Calculated properties

When PrMoO3 [Pnma, orthorhombic] is calculated with r2SCAN+U, the ΔH_f is -2.9 eV per atom.
We ran DFT (r2SCAN) on KCoPt3O8 [Cm, monoclinic] (no spin) and found that its ΔH_f is -1.0 eV per atom.
When Co7Al [Im-3m, cubic] is calculated with DFT (r2SCAN), the ΔH_f is -0.1 eV per atom.
When GeH3Cl [Cmc21] is calculated with r2SCAN+rVV10, the ΔH_f is -0.2 eV per atom.
In experiments on TbTe3 (Cmcm), the formation enthalpy is -1.002 eV/atom (powder, 298 K, EMF of concentration cells). We ran r2SCAN+rVV10 on TbTe3 [Cmcm] and found that its ΔH_f is -1.1 eV per atom.
We ran r2SCAN+rVV10 on Cs2AcSe2 [R-3m, rhombohedral] and found that its ΔH_f is -1.7 eV per atom.
When Ac4NiMn3O12 [R-3c, rhombohedral] is calculated with r2SCAN+U, the ΔH_f is -2.9 eV per atom.
We ran r2SCAN+rVV10 on TiSbTe2 [R-3m] and found that its ΔH_f is -0.6 eV per atom.
We ran DFT-PBE on Cs2Al2S3Br2 [P-1, triclinic] and found that its ΔH_f is -1.4 eV per atom.
We ran r2SCAN+rVV10 on rubidium lead bromide [Pna2_1, orthorhombic] and found that its ΔH_f is -1.4 eV per atom.
We ran r2SCAN+rVV10 on LaRu2P2 [I4/mmm, tetragonal] and found that its ΔH_f is -1.2 eV per atom.
We ran DFT (r2SCAN) on K2LiCoH6 [Fm-3m, cubic] and found that its ΔH_f is -0.3 eV per atom.